First-principles data

[GGA-PBEsol] Hf3TaRh2 (No. 123): volume = 17.7 Å³ per atom
[GGA-PBEsol] Ti3Ge5As (C2): volume = 15.4 Å³ per atom
[AM05] RbPCl6 (C2/m): volume = 32.6 Å³ per atom
[AM05] PtZn2In (No. 119): volume = 15.6 Å³ per atom
[vdW-DF3-opt2] SnTe (tin telluride) (No. 156): volume = 34.7 Å³ per atom [experiment: SnTe (Fm-3m): volume 31.11 Å³/atom (diffraction)]
[optB88-vdW] Zn3InAlS6 (R3): volume = 22.1 Å³ per atom
[r²SCAN] SrGeNb2O8 (No. 12), under biaxial strain of -2% in the (001) plane: volume = 14.6 Å³ per atom
[vdW-DF-cx] solid hydrogen peroxide (HO) (P41212), at 4 GPa: volume = 6.4 Å³ per atom [experiment: HO (P41212) at ambient pressure: volume 8.24 Å³/atom (diffraction)]